According to r2SCAN, a (010) slab of orthorhombic sodium lanthanum tantalum oxide (NaLaTa2O7) (space group Imma) has a surface energy σ of 1.20 J/m2.

According to r2SCAN, Ni4Ge3P9 (space group R-3) has a magnetic moment per atom of 0.00 Bohr magnetons per atom.

At the the study of doping limits (r2SCAN, against HSE06's band edges) level, orthorhombic GeN2Zn shows an EF − EV at the p-type doping limit of 1.24 eV and an n-type pinning energy below the CBM of -0.02 eV.

According to r2SCAN, rhombohedral sodium technetium oxide (NaTcO2) (space group R-3m) has a B0 of 135 GPa.

At the r2SCAN level, monoclinic Ca3O8P2(10-1) surface (space group P2_1/c) shows a surface energy σ of 0.66 J/m2.

According to PBEsol, cubic B3O6Sn (space group Pa-3) has a density of 2.72 g cm⁻³ and a decomposition energy ΔEd (compound minus competing phases) of 121 meV atom⁻¹.

According to r2SCAN, orthorhombic yttrium nickel silicide (Y2NiSi3) (space group C222_1) has a B0 of 113 GPa.

At the r2SCAN level, cubic BN (space group F-43m) shows a volume per atom of 5.9 A^3/atom. When it is measured, the volume is 5.91 Å³/atom (diffraction).

At the r2SCAN level, a (100) slab of cubic ZrOs intermetallic (space group Pm-3m) shows an electron work function of 3.39 eV.

At the HSE06 level, orthorhombic indium chloride (InCl) (space group Cmcm) shows a calculated bandgap energy of 1.52 eV.

At the r2SCAN level, the neutral oxygen vacancy in rhombohedral Ag24BO32Si7 (space group R3) (oxygen-rich environment) shows a ΔEf of 0.06 eV.

According to r2SCAN, Li11Ti5O16 (space group P-1) (remark: the magnetic order is undecided) has a highest magnetic moment on any atom of 0.71 μ_B, a Js of 0.04 T and an energy change from FM to the most stable non-FM ordering of 0.0 meV per magnetic atom.

According to HSE06, orthorhombic barium niobium oxide (BaNb2O6) (space group Fddd) has a calculated bandgap energy of 4.88 eV. In the lab, BaNb2O6 (C2221) shows a band gap of 3.77 eV (powder, diffuse reflectance).

At the r2SCAN+rVV10 level, orthorhombic barium mercury selenide (BaHgSe2) (space group Pca2_1) shows a B0 of 24 GPa.

According to r2SCAN+rVV10, a (221) slab of tetragonal PtCu2Zn intermetallic (space group P4/mmm) has a surface energy σ of 2.02 J/m2.

At the r2SCAN level, tetragonal TaNb2Sn intermetallic (space group P4/nmm) shows a formation energy of 0.00 eV/atom.

According to r2SCAN, a (0001) slab of hexagonal zirconium lead nitride (Zr2PbN) (space group P6_3/mmc) (remark: on the Zr side of (0001), next to Zr) has an energy of dissociatively adsorbed H2O with adjacent fragments, using the r²SCAN functional of -3.69 eV.

According to r2SCANh, Bi3CuO6 (space group P2/m) has a magnetic moment per atom of 0.00 Bohr magnetons per atom.

At the HSE06+D3 level, Bi2GeS4 (space group R-3m) shows a calculated bandgap energy of 1.04 eV.

At the r2SCAN+rVV10 level, triclinic chromium vanadium tungsten oxide (CrV2W3O17) (space group P1) shows a volume per atom of 12.7 A^3/atom.

According to r2SCAN, cubic N7PaSi4 (space group F-43m) has a formation energy of -1.22 eV/atom.

According to r2SCAN+rVV10, trigonal As2Mg7Te6Zn2 (space group P-3m1) has a formation energy of -0.83 eV/atom.

According to r2SCAN, cubic Hf4Pt4InSn3 intermetallic (space group P-43m) has a volume per atom of 21.4 A^3/atom.

At the r2SCAN level, the (102) surface of BaLa2Co2ThO8 (space group P4/mmm) shows a surface energy σ of 0.89 J/m2.